Computed values

IrLi2Pd (P-6m2) by DFT-PBEsol → room-temperature resistivity 7 uOhm cm
Hg4Pt (Im-3m) by DFT-PBEsol → room-temperature resistivity 21 uOhm cm
As2Pd2Sr (I4/mmm) by DFT-r2SCAN → room-temperature resistivity 30 uOhm cm [lab value: resistivity = 20 μΩ cm (in the basal plane, 300 K, four-probe ac)]
AlB2Be2Cu (P-4m2) by DFT-PBEsol → room-temperature resistivity 8 uOhm cm
Bi2CoZr6 (P-62m) by DFT-PBEsol → room-temperature resistivity 63 uOhm cm
LaPPt (P63/mmc) by DFT-PBEsol → room-temperature resistivity 49 uOhm cm
InPd3 (P4/mmm) by DFT-r2SCAN → room-temperature resistivity 11 uOhm cm
HoNiSi3 (Cmmm) by DFT-r2SCAN → room-temperature resistivity 27 uOhm cm
Ge3ThTi (P63/mmc) by DFT-r2SCAN → room-temperature resistivity 42 uOhm cm
HfOs3Ti2 (P4/mmm) by DFT-PBEsol → room-temperature resistivity 5 uOhm cm
AlB2-type lutetium diboride (P6/mmm) by DFT-PBEsol → room-temperature resistivity 9 uOhm cm
Li2PPt (R-3m) by DFT-r2SCAN → room-temperature resistivity 20 uOhm cm
Al4GaW (P6322) by DFT-r2SCAN → room-temperature resistivity 9 uOhm cm
BaOs2As2 (I4/mmm) by DFT-PBEsol → room-temperature resistivity 55 uOhm cm
LiN4Zr3 (I4/mmm) by DFT-r2SCAN → room-temperature resistivity 23 uOhm cm
IrRhSc2 (Fm-3m) by DFT-r2SCAN → room-temperature resistivity 4 uOhm cm
Pd3Zr (Pm-3m) by DFT-r2SCAN → room-temperature resistivity 17 uOhm cm